Simulation summary

DD-r2SCANH with spin-orbit coupling run on K₂NbO₄H (space group Cm) finished: excess of the least direct gap over the band gap by DD-r2SCANH = 0.78 eV
r²SCAN run on half-Heusler RhScTe finished: hole mass in the heaviest direction = 0.31 mₑ, density-of-states mass of the holes = 0.96 mₑ, holes' distance to the next band at their edge = 0.00 eV, holes' least distance to the next band, among the states near their edge = 0.00 eV, complexity factor of the electrons = 4.9
GGA-PBEsol run on L12 Al₃Lu (space group Pm3̄m) finished: phonon-limited resistivity at 300 K along the best direction = 7.40 μΩ cm, ratio of the highest to the lowest resistivity by direction = 1.00, resistivity at 300 K of a square wire 8 nm wide = 25.7 μΩ cm
PBEsol, harmonic run on HgTlLiTe₂ (space group I4̄m2), element: Tl finished: lowest optical phonon at Γ (negative if imaginary) by PBEsol = 22 cm⁻¹, highest phonon at Γ without the LO shift by PBEsol = 265 cm⁻¹, lowest phonon among the waves that double the cell (negative if imaginary) by PBEsol = 13 cm⁻¹, most imaginary phonon (negative, or 0 if there is none) by PBEsol = 0 cm⁻¹, top of the phonon spectrum by PBEsol = 282 cm⁻¹, mean phonon frequency by PBEsol = 102 cm⁻¹
r²SCAN run on CdSrGe₂O₆ (space group R3) finished: density-of-states mass of the electrons = 0.28 mₑ, electron mass in the lightest direction = 0.28 mₑ, electron mass in the heaviest direction = 0.29 mₑ, electrons' distance to the next band at their edge = 4.04 eV, density-of-states mass of the holes = 10.32 mₑ, hole mass in the lightest direction = 1.73 mₑ
GW (G₀W₀@r2SCAN) run on LiCdBO3 (space group P-6) finished: theoretical band gap = 4.8 eV
the Wannier-Mott model (on r2SCAN's masses and permittivity) run on SnMgLi₂Te₄ (space group I4̄) finished: radius of the exciton by the Wannier-Mott model = 14.9 Å, binding energy of the exciton by the Wannier-Mott model = 0.080 eV
r²SCAN run on AuMg₂Na (space group Fm3̄m) finished: volume = 19 Å³/atom
r2SCAN+rVV10 run on CoSb₂O₃Br₂ (space group P1̄) finished: net magnetic moment = 0.0 μB/atom
r²SCAN run on TiRh (space group Pnma) finished: net magnetic moment = 0.0 μB/atom
G₀W₀@r2SCAN run on cubic perovskite SnBaO₃ finished: theoretical band gap by G0W0 to which the spectrum is moved = 2.97 eV, theoretical band gap by G0W0 = 2.97 eV; vs lab value: band gap 2.97 eV (cubic perovskite, single crystal, 300 K, STEM-EELS)
GGA-PBEsol run on ordered Li₂MgGa₀.₅Al₀.₅ (space group P4̄m2) finished: rise of pressure for each kelvin at fixed volume and 300 K by PBEsol = 2.77 MPa/K
r2SCAN with independent particles and HSE06's gap, at 589 nm run on SrLiB₃S₆ (space group Cc) finished: birefringence at 589 nm, if that lies below the direct gap = 0.421, refractive index at 589 nm, if that lies below the direct gap = 2.16
GGA-PBEsol run on Be₂Ni₅H₂ (space group I4/mmm) finished: resistivity at 300 K of a square wire 8 nm wide = 13.7 μΩ cm
r²SCAN run on Cu₂NaP₂ (space group I4/mmm) finished: formation energy = -0.4 eV/atom
r²SCAN run on CuAgTl₂S₂ (space group P2₁/m) finished: formation energy = -0.3 eV/atom
r2SCAN+rVV10 run on SnCu₂BaTe₄ (space group Ama2) finished: net magnetic moment = 0.0 μB/atom
r²SCAN run on NbTaBaO₆ (space group P4mm) finished: formation energy = -3.1 eV/atom
r²SCAN run on K₂S₂O₇ (space group C2/c) finished: volume = 15 Å³/atom; vs lab value: volume 14.95 Å³/atom (diffraction)
HSE run on half-Heusler PtScSb (space group F4̄3m) finished: theoretical least direct gap = 1.37 eV, density = 9.45 g/cm³
HSE run on Hg3(SO4)S2 (space group R3m) finished: theoretical least direct gap = 3.62 eV
r2SCAN+rVV10 run on CuTi2Se4 (space group C2/m) (remark: the magnetic order is undecided) finished: largest atomic moment = 0.32 μB, magnetisation = 0.06 T, size of the spin polarisation at Fermi level = 56 %, lead of parallel spins over the best other order = 0.0 meV per magnetic atom
vdW-DF-cx run on BiAsO4 (space group I41/amd) finished: net magnetic moment = 0.0 μB/atom
r2SCAN+rVV10 run on CoSbSe (space group Pmn2₁) finished: width of the hyperbolic range of photon energy = 0.00 eV, chroma C* = 1, lightness L* = 76, redness a* = 1, yellowness b* = 0.00, share of sunlight that a flat surface absorbs = 52 %